Benchmark for cubic CsPbBr3 (Pm-3m)

Volume. In the lab it is 40.45 Å³/atom (diffraction). Calculations give 43.33 Å³/atom with PET-OMat-S (machine-learned potential), 38.58 Å³/atom with LDA, 41.08 Å³/atom with SCAN0, 43.45 Å³/atom with SevenNet-l3i5 (machine-learned potential), 41.93 Å³/atom with MACE-MPA-0+D3(BJ) (machine-learned potential), 42.37 Å³/atom with HSE06, 42.01 Å³/atom with PBE+D3(BJ), 41.06 Å³/atom with PET-MAD-S 1.6+D3(BJ) (machine-learned potential), 43.34 Å³/atom with PBE, 42.78 Å³/atom with LAK, 40.59 Å³/atom with PBEsol, 41.65 Å³/atom with PET-OMat-S+D3(BJ) (machine-learned potential), 41.99 Å³/atom with AM05 and 41.41 Å³/atom with SCAN.

Lattice constant a. In the lab it is 5.874 Å (perovskite, high-temperature form) and 5.87 Å (diffraction). Calculations give 6.007 Å with PBE, 5.868 Å with PBEsol, 5.961 Å with HSE06, 5.786 Å with LDA and 5.944 Å with r2SCAN.

C44. Measurements give 2.45 GPa (at 420 K, by inelastic neutron scattering, on a single crystal). Calculations give 4.67 GPa with RPBE, 3.83 GPa with LDA, 4.3 GPa with revTPSS, 5.18 GPa with revPBE+D3(BJ), 2.65 GPa with PET-OMAD-S (machine-learned potential), 4.19 GPa with vdW-DF2, 3.95 GPa with PBEsol, 4.86 GPa with r2SCAN, 4.27 GPa with PET-OMat-S (machine-learned potential), 4.64 GPa with PET-MAD-S 1.6 (machine-learned potential), 4.27 GPa with PBE, 4.61 GPa with HSE06, 6.41 GPa with PBEsol+D3 and 1.68 GPa with CHGNet 0.3.0 (machine-learned potential).